DFT results

Experiment gives AlLaO3 (perovskite, R-3c) a band gap of 5.6 eV. DFT-PBE gives cubic AlLaO3 (Pm-3m) a calculated bandgap of 3.59 eV.
DFT-PBE predicts that Co3Nb (Pm-3m) (on the lattice of NbRu3) has an average distance from each atom to its closest neighbor of 2.753 angstrom and a mean distance d_avg of the 12 nearest atoms from the Co site of 2.753 angstrom.
When unstrained NiFe (P4/mmm) is measured, the volume is 11.49 Å³/atom (diffraction). DFT-r2SCAN predicts that L10 NiFe (-3% uniaxial strain along [110]) has a V/N of 11.1 Å³ per atom.
r2SCAN+rVV10 predicts that Pt2Si (P63/mmc) (at 16 GPa) has a DOS within ~0.2 eV of E_F of 0.407 states/eV per atom.